First-principles data

[r2SCAN+rVV10] Pb3Zr2TiO9 (space group P3m1): volume = 14 Å³/atom
[DFT-r2SCAN] tetragonal KCo2Ge2 (space group I4/mmm, #139): volume = 19 Å³/atom
[DFT-PBEsol] cubic TiWRe2 (space group Fm-3m, #225): volume = 15 Å³/atom
[DFT-r2SCAN] Pt2CuB (space group Cmcm): volume = 12 Å³/atom
[r2SCAN+rVV10] tetragonal CdIn4As4Te (space group I-4, #82): volume = 29 Å³/atom
[DFT-r2SCAN] trigonal Ca3LaH9 (space group P-3m1, #164): volume = 13 Å³/atom
[DFT-r2SCAN] C14 HfAl2 (space group P63/mmc): volume = 17 Å³/atom
[DFT-r2SCAN] hexagonal Mo2Ir2N (space group P6_3/mmc, #194): volume = 13 Å³/atom
[r2SCAN+U+rVV10] cubic Ni2SnO4 (space group Fd-3m, #227): volume = 11 Å³/atom
[r2SCAN+rVV10] orthorhombic BaAgScTe3 (space group Cmcm, #63): volume = 30 Å³/atom
[DFT-r2SCAN] HfSi2N4 (space group Pnma): volume = 9 Å³/atom
[DFT-r2SCAN] BeAl4B2O10 (space group P-1): volume = 8 Å³/atom
[r2SCAN+rVV10] hexagonal NaScSnN2 (space group P6_3mc, #186): volume = 15 Å³/atom
[DFT-r2SCAN] hexagonal PrCuO2 (space group P6_3/mmc, #194): volume = 18 Å³/atom; vs measured: PrCuO2 (R-3m): volume = 17.34 Å³/atom (diffraction)
[r2SCAN+rVV10] rhombohedral RbSc7Ta2B16O2 (space group R-3m, #166): volume = 10 Å³/atom
[DFT-r2SCAN] tetragonal YNiPb3 (space group I4/mmm, #139): volume = 26 Å³/atom
[DFT-r2SCAN] monoclinic Zr8N7 (space group C2/m, #12): volume = 13 Å³/atom
[DFT-HSE06] CrSi2-type WAl2 (space group P6222): volume = 15 Å³/atom
[DFT-PBEsol] Y2TeSe (space group R3m): volume = 25 Å³/atom
[DFT-PBEsol] monoclinic ZnTa3S6 (space group P2_1/m, #11): volume = 19 Å³/atom
[DFT-r2SCAN] layered perovskite NaLaTiO4: volume = 13 Å³/atom
[DFT-r2SCAN] rhombohedral Pa2O4F (space group R-3m, #166): volume = 14 Å³/atom
[DFT-r2SCAN] rhombohedral Ag3BiCu3O8 (space group R-3m, #166): volume = 15 Å³/atom
[DFT-r2SCAN] orthorhombic CsRbGa2O(BO3)2 (space group C222_1, #20): volume = 18 Å³/atom